Simulation summary

| crystal | space group | case | measured | theory | volume [Å³ per atom] |
|---|---|---|---|---|---|
| tetragonal Ge2 Mo2 Ti1 | P4/mbm, no. 127 | - | - | GGA-PBEsol | 15.2 |
| B2 calcium oxide | - | P = 4 GPa | CaO (Fm-3m) at ambient pressure: volume = 13.92 Å³/atom (298 K, diffraction) | GGA-PBEsol | 11.7 |
| α-strontium aluminate | - | (010) biaxial strain, ε = -0.5% | unstrained SrAl2O4 (P21): volume = 13.71 Å³/atom (diffraction) | GGA-PBEsol | 13.6 |
| monoclinic Cd1 Ge1 N1 Sr2 | P2₁/m, no. 11 | - | - | r²SCAN | 25.0 |
| M'-yttrium tantalate | - | - | volume = 12.22 Å³/atom (diffraction) | GGA-PBEsol | 12.1 |
| tetragonal Al2 Ca1 Te4 | I422, no. 97 | (110) biaxial strain, ε = +2% | - | r²SCAN | 33.0 |
| Sb2SSeTe | C2/m | - | - | vdW-DF2 | 32.3 |
| rhombohedral Co3 Fe1 Ni3 | R3m, no. 160 | - | - | EAM (force field) | 11.1 |